DFT results

CoCu (Pm-3m) | DFT (PBEsol) (remark: without LO-TO splitting) | highest zone-center phonon frequency 281 cm-1
GeSb2Se2Te2 (R-3m) | SevenNet-l3i5 (machine-learned potential) (remark: without LO-TO splitting) | highest zone-center phonon frequency 178 cm-1
CuAu-ordered GaP₀.₅As₀.₅ (P4̄m2), under biaxial strain of -3% in the (001) plane | DFT (PBEsol) (remark: without LO-TO splitting) | highest zone-center phonon frequency 360 cm-1
CuAu-ordered Ga₀.₅Al₀.₅As (P4̄m2) | PBE+D3(BJ) (remark: without LO-TO splitting) | highest zone-center phonon frequency 371 cm-1
indium fluoride (Pm3̄m) | CHGNet 0.3.0+D3(BJ) (machine-learned potential) (remark: without LO-TO splitting) | highest zone-center phonon frequency 476 cm-1
Cs2ZrF4Cl2 (P4/mmm) | DFT (PBE) (remark: without LO-TO splitting) | highest zone-center phonon frequency 580 cm-1
RuIr₂TaO₈ (Cmm2) | CHGNet 0.3.0 (machine-learned potential) (remark: without LO-TO splitting) | highest zone-center phonon frequency 673 cm-1
ordered LiTa₀.₅Nb₀.₅Se₃ (P4/m) | SevenNet-l3i5 (machine-learned potential) (remark: without LO-TO splitting) | highest zone-center phonon frequency 223 cm-1
NiPdSi₂ (Pmn2₁) | MACE-MPA-0 (machine-learned potential) (remark: without LO-TO splitting) | highest zone-center phonon frequency 380 cm-1
HgAlGaSe₄ (I4̄) | PET-MAD-S 1.6 (machine-learned potential) (remark: without LO-TO splitting) | highest zone-center phonon frequency 366 cm-1
zinc-blende InSb (F-43m), -2% biaxial strain in the (111) plane | PET-OMat-S (machine-learned potential) (remark: without LO-TO splitting) | highest zone-center phonon frequency 168 cm-1; vs measured: unstrained InSb (zinc blende, F-43m): highest zone-centre phonon 180 cm⁻¹ (Raman spectroscopy)
HgZnSnS₄ (I4̄) | PET-OMat-S (machine-learned potential) (remark: without LO-TO splitting) | highest zone-center phonon frequency 328 cm-1
NbMoRu₂ (P4/mmm), under biaxial strain of -0.75% in the (100) plane | PET-OMAD-S (machine-learned potential) (remark: without LO-TO splitting) | highest zone-center phonon frequency 214 cm-1
Ba2FeTaO6 (P4/mmm) | MACE-MPA-0 (machine-learned potential) (remark: not the ground state; without LO-TO splitting) | highest zone-center phonon frequency 652 cm-1
rock-salt titanium carbide | r2SCAN meta-GGA (remark: without LO-TO splitting) | highest zone-center phonon frequency 516 cm-1
cubic perovskite calcium titanate, pressurized to 1.5 GPa | DFT (PBEsol) (remark: without LO-TO splitting) | highest zone-center phonon frequency 600 cm-1
TiMoN₂ (P6̄m2), pressurized to 9 GPa | DFT (PBE) (remark: without LO-TO splitting) | highest zone-center phonon frequency 606 cm-1
BiSbTe3, sheet | WC (remark: without LO-TO splitting) | highest zone-center phonon frequency 175 cm-1
TaNiAl₂ (Fm3̄m) | r2SCAN meta-GGA (remark: without LO-TO splitting) | highest zone-center phonon frequency 308 cm-1
CdI2-type hafnium disulfide, +1.6% biaxial strain in (0001), no Poisson relaxation | PBE+D3(BJ) (remark: without LO-TO splitting) | highest zone-center phonon frequency 323 cm-1; vs measured: unstrained HfS2 (P-3m1): highest zone-centre phonon 338 cm⁻¹ (Raman at room temperature)
rock-salt scandium phosphide (Fm3̄m) | DFT (PBE) (remark: without LO-TO splitting) | highest zone-center phonon frequency 302 cm-1
Zn₂SnS₃ (P3̄m1) | DFT (PBEsol) (remark: without LO-TO splitting) | highest zone-center phonon frequency 275 cm-1
NaAg3I4 (P-43m) | GFN1-xTB (tight binding) (remark: without LO-TO splitting) | highest zone-center phonon frequency 199 cm-1
NaCl-type cerium monoxide | DFT (PBEsol) (remark: without LO-TO splitting) | highest zone-center phonon frequency 377 cm-1